Simulation summary

compound & space group & system & functional & remark & result & measured \\
\hline
Mn$_6$GaGe & I-4m2 & - & r²SCAN & - & V/N 13.9 Å³ per atom & - \\
RbLuInF$_7$ & Cc & - & r²SCAN & - & V/N 15.3 Å³ per atom & - \\
AgAuF$_6$ & R-3 & - & r²SCAN & - & V/N 16.9 Å³ per atom & - \\
LiLa2Sb4 & P-4m2 & - & r²SCAN & - & magnetization M 0.00 μB per atom & - \\
CoSiP & Pmn2$_1$ & - & r²SCAN & - & largest atomic magnetic moment 0.19 μ_B; net magnetization 0.04 T; absolute value of the spin polarization at E$_F$ 23 %; energetic preference for ferromagnetism over the lowest-lying alternative ordering 3 meV per magnetic atom & - \\
LiMgCo2H6 & P4/mmm & - & r²SCAN & - & calculated density 3.73 g/cm3; decomposition energy ΔE$_d$ (compound minus competing phases) 87 meV/atom; atomization energy per atom 2.89 eV/atom; density of states at the Fermi energy 0.09 per eV per atom & - \\
PbF$_2$ & P4/nmm & compare: structure & PBEsol against the same structure & - & E − E$_{ref}$ (PBEsol, ref: lower-energy structure in the trial report) 42 meV/atom & - \\
BaMgO$_2$ & P3$_1$21 & - & HSE & - & calculated smallest direct gap 4.87 eV & - \\
RuPtGa$_2$ & Fm-3m & - & r²SCAN & - & magnetization M 0.00 μB per atom & - \\
quadruple perovskite LaCu$_3$Cr$_4$O$_{12}$ & - & - & r2SCAN+U & - & calculated density 6.18 g/cm3; decomposition energy ΔE$_d$ (compound minus competing phases) -26 meV/atom & - \\
LiHfON & I4$_1$md & - & PBE0 & - & V/N 11.0 Å³ per atom & - \\
Li$_3$Mn$_2$NiP$_3$ & P4/nmm & - & r²SCAN & - & V/N 15.4 Å³ per atom & - \\
CuAuO$_2$ & P6$_3$/mmc & - & r²SCAN & - & V/N 11.7 Å³ per atom & - \\
Tl$_2$Pt$_3$SeS$_3$ & Pm & - & r2SCAN+rVV10 & - & calculated bandgap 0.23 eV & - \\
Tl$_2$TiS$_3$ & P2$_1$/m & - & r²SCAN & - & E$_{form}$ -0.99 eV/atom & - \\
BaNi$_2$Ru$_2$B$_4$ & P-4 & - & GGA-PBE & - & V/N 12.4 Å³ per atom & - \\
α-GeS & - & - & HSE & - & calculated smallest direct gap 1.57 eV & smallest direct gap = 1.6 eV (single crystal, room-temperature absorption) \\
AgNiF$_6$ & P-1 & - & r2SCAN+U & - & largest atomic magnetic moment 1.04 μ_B; net magnetization 0.00 T; energetic preference for ferromagnetism over the lowest-lying alternative ordering -28 meV per magnetic atom & - \\
BaBi$_2$O$_4$ & P4/mmm & - & r2SCAN+rVV10 & - & V/N 22.0 Å³ per atom & - \\
NaLi$_3$Cl$_4$ & I-42m & - & HSEsol & - & V/N 22.0 Å³ per atom & - \\
KSrZr$_2$F$_{11}$ & Immm & - & r²SCAN & - & decomposition energy ΔE$_d$ (compound minus competing phases) 25 meV/atom & - \\
NiPdSi & P-62m & - & r²SCAN & - & magnetization M 0.00 μB per atom & - \\
VRe$_5$B$_2$ & Amm2 & - & r²SCAN & - & magnetization M 0.00 μB per atom & - \\
Rb$_2$Fe$_4$Se$_3$S$_3$ & Pm & - & r2SCAN+rVV10 & - & V/N 24.6 Å³ per atom & - \\
PtIn & P6$_3$/mmc & - & r²SCAN & - & V/N 20.3 Å³ per atom & - \\
Zn3In2S6 & P3m1 & - & GGA-PBE & - & calculated density 4.23 g/cm3; decomposition energy ΔE$_d$ (compound minus competing phases) 67 meV/atom; atomization energy per atom 3.03 eV/atom & Zn3In2S6 (hexagonal): density = 4.23 g/cm³ \\
V$_4$W$_3$Os$_5$ & P4/mmm & - & r²SCAN & - & V/N 14.3 Å³ per atom & - \\
RuNaF₄ & No. 43 & - & HSE & - & calculated smallest direct gap 2.61 eV & - \\
K2AgVSe4 & Fddd & no spin & r2SCAN+rVV10 & - & E$_{form}$ -0.99 eV/atom & - \\
MnFe$_3$As$_4$ & Pm & - & r²SCAN & the magnetic order is undecided & magnetization M 0.13 μB per atom & - \\
AgVO$_3$ & Cmmm & - & GGA-PBE & - & magnetization M 0.00 μB per atom & - \\
CsLiSc₂S₄ & R-3m & - & HSE & - & calculated smallest direct gap 3.49 eV & - \\